PET-OMAD-S+D3(BJ) (machine-learned potential) predicts that SnBiSbTe$_4$ [I-4m2] (remark: without LO-TO splitting) has a maximum zone-center phonon frequency (no LO-TO splitting) of 127 1/cm.
DFT-LDA predicts that B$_2$NP [R3m] (-2% biaxial strain in the (0001) plane) (remark: without LO-TO splitting) has a maximum zone-center phonon frequency (no LO-TO splitting) of 1006 1/cm.
DFT (PBE) predicts that Ga$_2$Ir [P4/mmm] (remark: without LO-TO splitting) has a maximum zone-center phonon frequency (no LO-TO splitting) of 232 1/cm.
DFT (PBEsol) predicts that δ-AuSn [P6$_3$/mmc] (remark: without LO-TO splitting) has a maximum zone-center phonon frequency (no LO-TO splitting) of 162 1/cm.
MACE-MPA-0 (machine-learned potential) gives InGaPSb [R3m] (-0.75% biaxial strain in the (0001) plane) (remark: without LO-TO splitting) a maximum zone-center phonon frequency (no LO-TO splitting) of 320 1/cm.
DFT (PBE) gives CaMgNb2P4 [P4/mmm] (remark: without LO-TO splitting) a maximum zone-center phonon frequency (no LO-TO splitting) of 445 1/cm.
MACE-MPA-0 (machine-learned potential) gives CoRuGeSi [Pmn21] (remark: without LO-TO splitting) a maximum zone-center phonon frequency (no LO-TO splitting) of 405 1/cm.
MACE-MPA-0 (machine-learned potential) predicts that Y$_3$LuO$_6$ [R3] (remark: without LO-TO splitting) has a maximum zone-center phonon frequency (no LO-TO splitting) of 572 1/cm.
PET-OMat-S (machine-learned potential) predicts that L10 FePt [P4/mmm] (remark: without LO-TO splitting) has a maximum zone-center phonon frequency (no LO-TO splitting) of 219 1/cm.
CHGNet 0.3.0 (machine-learned potential) predicts that rock salt ScN [Fm-3m] (remark: without LO-TO splitting) has a maximum zone-center phonon frequency (no LO-TO splitting) of 211 1/cm. Measurements on ScN (Fm-3m) find a highest zone-centre phonon of 340.7 cm⁻¹ (film, spectroscopic ellipsometry).
r2SCAN meta-GGA predicts that RuFeTe2Se2 [#10] (+0.5% (100) biaxial strain) (remark: doubtful; without LO-TO splitting) has a maximum zone-center phonon frequency (no LO-TO splitting) of 292 1/cm.
DFT (PBE) gives MgSn$_3$O$_4$ [Cm] (remark: without LO-TO splitting) a maximum zone-center phonon frequency (no LO-TO splitting) of 575 1/cm.
DFT (PBE) predicts that K2NaInAs2 [Ibam] (remark: without LO-TO splitting) has a maximum zone-center phonon frequency (no LO-TO splitting) of 197 1/cm.
DFT (PBEsol) predicts that a sheet of GaSe (remark: without LO-TO splitting) has a maximum zone-center phonon frequency (no LO-TO splitting) of 306 1/cm.
DFT (PBEsol) gives Cu2GaAlO4 [P-3m1] (-1.2% biaxial strain in the (0001) plane) (remark: without LO-TO splitting) a maximum zone-center phonon frequency (no LO-TO splitting) of 782 1/cm.
PBE+D3(BJ) predicts that WSTe [P-6m2] (-1.2% biaxial strain in the (0001) plane) (remark: without LO-TO splitting) has a maximum zone-center phonon frequency (no LO-TO splitting) of 410 1/cm.
PET-OMAD-S (machine-learned potential) predicts that Al$_2$CS [R3m] (+2% uniaxial strain along [11-20]) (remark: without LO-TO splitting) has a maximum zone-center phonon frequency (no LO-TO splitting) of 725 1/cm.
CHGNet 0.3.0 (machine-learned potential) gives high quartz (SiO$_2$) (+1% uniaxial strain along [0001]) (remark: without LO-TO splitting) a maximum zone-center phonon frequency (no LO-TO splitting) of 1131 1/cm. Experiment gives unstrained SiO2 (rutile (stishovite), P42/mnm) a highest zone-centre phonon of 967 cm⁻¹ (Raman scattering).
DFT (PBE) gives InN [F-43m] (+1% biaxial strain in the (111) plane) (remark: without LO-TO splitting) a maximum zone-center phonon frequency (no LO-TO splitting) of 430 1/cm. Measurements on InN (F-43m) find a highest zone-centre phonon of 457 cm⁻¹ (film, Raman scattering).
DFT (PBEsol) gives TiBiO3 [Pm-3m] (remark: without LO-TO splitting) a maximum zone-center phonon frequency (no LO-TO splitting) of 537 1/cm.
SCAN predicts that rutile SnO$_2$ [P4$_2$/mnm] (+2% biaxial strain in the (001) plane) (remark: without LO-TO splitting) has a maximum zone-center phonon frequency (no LO-TO splitting) of 745 1/cm. In the lab, unstrained SnO2 (rutile (cassiterite), P42/mnm) shows a highest zone-centre phonon of 773 cm⁻¹ (Raman).
MACE-MPA-0 (machine-learned potential) gives AgSbSeTe [P3m1] (+2% biaxial strain in the (0001) plane) (remark: without LO-TO splitting) a maximum zone-center phonon frequency (no LO-TO splitting) of 134 1/cm.
DFT (PBEsol) gives cubic perovskite CsHgF$_3$ (+2.4% biaxial strain in the (001) plane) (remark: without LO-TO splitting) a maximum zone-center phonon frequency (no LO-TO splitting) of 395 1/cm.
DFT (PBEsol) gives ordered In$_{0.5}$Ga$_{0.5}$Sb [P3m1] (remark: without LO-TO splitting) a maximum zone-center phonon frequency (no LO-TO splitting) of 207 1/cm.
MACE-MPA-0 (machine-learned potential) predicts that Cu$_2$TaNbO$_6$ [R-3] (remark: without LO-TO splitting) has a maximum zone-center phonon frequency (no LO-TO splitting) of 771 1/cm.
SevenNet-l3i5 (machine-learned potential) gives Cr$_2$MoO$_9$ [Cmmm] (remark: without LO-TO splitting) a maximum zone-center phonon frequency (no LO-TO splitting) of 731 1/cm.
rev-vdW-DF2 predicts that C [R-3m] (-3% biaxial strain in the (0001) plane, other dimensions held) (remark: without LO-TO splitting) has a maximum zone-center phonon frequency (no LO-TO splitting) of 1745 1/cm. Experimentally, unstrained C (diamond, Fd-3m) has a highest zone-centre phonon of 1332 cm⁻¹ (single crystal, T2g, Raman).
DFT (PBEsol) predicts that ordered Hf$_{0.5}$Zr$_{0.5}$O$_2$ [P-4m2] (-1% uniaxial strain along [001]) (remark: without LO-TO splitting) has a maximum zone-center phonon frequency (no LO-TO splitting) of 665 1/cm.
GFN1-xTB (tight binding) gives rock-salt TiN [Fm-3m] (+2% biaxial strain in the (001) plane, other dimensions held) (remark: without LO-TO splitting) a maximum zone-center phonon frequency (no LO-TO splitting) of 282 1/cm.
CHGNet 0.3.0 (machine-learned potential) predicts that ZrO2 [P42/nmc] (+1.2% biaxial strain in the (001) plane) (remark: without LO-TO splitting) has a maximum zone-center phonon frequency (no LO-TO splitting) of 586 1/cm. Experiment gives unstrained ZrO2 (tetragonal, P42/nmc) a highest zone-centre phonon of 648 cm⁻¹ (powder, Raman spectroscopy).
PET-OMat-S (machine-learned potential) gives PdCu$_7$In$_4$ [P-3m1] (remark: without LO-TO splitting) a maximum zone-center phonon frequency (no LO-TO splitting) of 183 1/cm.
r2SCAN meta-GGA predicts that ThNi$_2$Ge$_2$ [I4/mmm] (remark: without LO-TO splitting) has a maximum zone-center phonon frequency (no LO-TO splitting) of 249 1/cm.